| Compound | Space group | Case | Functional | Remark | Result | experiment |
|---|---|---|---|---|---|---|
| hcp aluminum | P6₃/mmc, hexagonal | - | PET-MAD-S 1.6 (machine-learned potential) | - | lowest q = 0 optical phonon frequency ν_opt (minus sign if imaginary) 159.2 cm-1 | - |
| Ti3MoSi4 | Pm | - | DFT-PBE | - | volume per atom 14.7 Å³/atom | - |
| orthorhombic CuSbF₂Cl₂ | Pmn2₁, orthorhombic | - | SevenNet-l3i5+D3(BJ) (machine-learned potential) | - | lowest q = 0 optical phonon frequency ν_opt (minus sign if imaginary) -60.61 cm-1 | - |
| TiRh3 | Pm-3m | - | LAK | - | volume per atom 14.7 Å³/atom | volume 13.96 Å³/atom (diffraction) |
| GeSiO4 | Cmmm | on the lattice of SnSiO4 | DFT-PBE | - | harmonic mean of the directional hole effective masses 1.486 m₀ | - |
| trigonal Cs₄BiTaBr₁₂ (cesium bismuth tantalum bromide) | P3̄m1, trigonal | - | DFT-PBE | - | harmonic mean of the directional hole effective masses 2.439 m₀ | - |
| zinc(II) oxide | - | atomically thin sheet | MACE-MPA-0 (machine-learned potential) | - | max. Γ phonon freq. (computed cell) 516.5 cm-1 | - |
| Sn2WMoS8 | Pmm2 | +3% uniaxial strain along [100] | PBE+D3(BJ) | - | volume per atom 19.9 Å³/atom | - |
| tetragonal hafnium germanate | I4̄m2, tetragonal | - | CHGNet 0.3.0 (machine-learned potential) | - | volume per atom 12.6 Å³/atom | HfGeO4 (I41/a): volume 10.34 Å³/atom (diffraction) |
| tetragonal BaMgBiCl (barium magnesium bismuth chloride) | P4/nmm, tetragonal | at 1.5 GPa | MACE-MPA-0 (machine-learned potential) | - | volume per atom 34.9 Å³/atom | - |
| 3C-gallium(III) phosphide | - | - | DFT-PBE | - | ΔE relative to R3̄m -133.0 meV/atom | - |
| tetragonal Ba₂Pd₄PSb₃ | P4mm, tetragonal | - | PET-OMat-S (machine-learned potential) | - | ΔHf -0.71 eV per atom | - |
| triclinic TiSi₂GeO₈ | P1̄, triclinic | on the lattice of SnSi2GeO8 | mBJ | - | calculated electronic band gap 2.95 eV | - |
| monoclinic SnSi₁₁ (tin silicide) | Cm, monoclinic | +1.5% biaxial strain in the (001) plane | SevenNet-l3i5 (machine-learned potential) | - | strain energy 3.972 meV/atom; avg. in-plane stress (+ = tension) 1.956 GPa | - |
| rhombohedral GaBP₂ | R3m, rhombohedral | -1.5% biaxial strain in the (0001) plane | DFT-r2SCAN | - | calculated Eg^dir 1.669 eV | - |
| cubic V₄Ni₄SnSi₃ (vanadium nickel tin silicide) | P4̄3m, cubic | -2.4% uniaxial strain along [111] | MACE-MPA-0 (machine-learned potential) | - | strain energy 4.475 meV/atom; stress along the uniaxial loading direction (positive for tension) -4.120 GPa | - |
| cubic TiFe₃N (titanium iron nitride) | Pm3̄m, cubic | - | MACE-MPA-0 (machine-learned potential) | without LO-TO splitting | ω_max(Γ) 494 cm-1 | - |
| monoclinic ScNb₃ intermetallic | P2/m, monoclinic | -1% uniaxial strain along [100] | PET-OMat-S (machine-learned potential) | - | strain energy 0.492 meV/atom; stress along the uniaxial loading direction (positive for tension) -0.841 GPa | - |
| orthorhombic TiGeO₄ | Cmmm, orthorhombic | - | DFT-r2SCAN | - | volume per atom 9.9 Å³/atom | - |
| Sn3GeTe4 | R3m | -2.4% uniaxial strain along [11-20] | DFT-PBEsol | - | volume per atom 30.1 Å³/atom | - |
| MnPS3 | C2/m | +1.5% biaxial strain in the (001) plane | rev-vdW-DF2 | - | largest local spin magnetic moment μ_spin 4.182 μB; strain energy 3.350 meV/atom; avg. in-plane stress (+ = tension) 1.877 GPa | unstrained MnPS3 (C2/m): ordered moment 4.43 μB (for Mn, by neutron diffraction) |
| hexagonal BaSrZr₂Se₆ (barium strontium zirconium selenide) | P6̄m2, hexagonal | - | PET-OMat-S (machine-learned potential) | - | lowest q = 0 optical phonon frequency ν_opt (minus sign if imaginary) -82.60 cm-1 | - |
| ZnFeO2 | P4/mmm | - | DFT-r2SCAN | - | volume per atom 9.8 Å³/atom | - |
| rhombohedral HfAuTeSe | R3m, rhombohedral | at 8 GPa | DFT-PBE | - | density of states within about 0.2 eV of the Fermi energy 0.585 states/eV per atom; Fermi velocity averaged over the Fermi surface 5.066 10⁵ m/s | - |